Calculated properties

1. RbLiTe (P4/nmm): r2SCAN volume 32.6 Å³/atom
2. AgBiP2Se6 (R-3): r2SCAN+rVV10 volume 25.7 Å³/atom; vs experiment: volume = 25.30 Å³/atom (293 K, diffraction)
3. Ba₄Cu (Cmce), without spin polarization: r2SCAN volume 55.3 Å³/atom
4. trirutile cobalt tantalate: r2SCAN volume 11.4 Å³/atom; vs experiment: volume = 11.43 Å³/atom (diffraction)
5. TiNiSb (F-43m): r2SCAN volume 17.3 Å³/atom; vs experiment: volume = 16.92 Å³/atom (diffraction)
6. Er₆MnBi₂ (P6̄2m): r2SCAN+rVV10 volume 27.3 Å³/atom
7. CuZn₃Ni₃₆O₄₀ (P1̄): HSE06 volume 9.2 Å³/atom
8. Zr2Ge (I4/mcm): r2SCAN volume 20.0 Å³/atom